As measured, unstrained GeBi2Te4 (R-3m) has a volume of 29.61 Å³/atom (diffraction). GeBi2Te4 (space group R-3m) (-1% (0001) biaxial strain) was studied in DFT-LDA, where its average volume per atom equals 30.7 A^3/atom. Within GGA-PBEsol, ordered Ta0.5Nb0.5P (space group Cc) is found to have an average volume per atom of 15.5 A^3/atom. Ga3AlP2As2 (space group Pm) was studied in PET-OMAD-S+D3(BJ) (machine-learned potential), where its average volume per atom equals 20.8 A^3/atom. Experimentally, RbBr (Fm-3m) has a volume of 40.65 Å³/atom (diffraction). RbBr (space group Pm-3m) was studied in r²SCAN, where its average volume per atom equals 35.2 A^3/atom.